Computed values

## rhombohedral HfMnO3 [R3c], neutral Hf-on-Mn antisite defect (Hf(Mn)), periodic cell with 40 atoms
WC results
remark: doubtful: the moment doesn't fit the electron count, so bands are partly filled on this k-mesh
calculated largest spacing between adjacent energy levels near the Fermi level: 1.274 eV
calculated gap between the highest occupied and lowest unoccupied levels: 0.000 eV

## monoclinic Zn2MgO3 [Cm], neutral Zn-on-Mg antisite defect (Zn(Mg)) (site 2 of 2), periodic cell with 36 atoms
r²SCAN+rVV10 results
calculated largest spacing between adjacent energy levels near the Fermi level: 1.829 eV
calculated gap between the highest occupied and lowest unoccupied levels: 1.829 eV
measured: Zn2MgO3 (alloy, P63mc): band gap = 3.99 eV (film, optical transmission)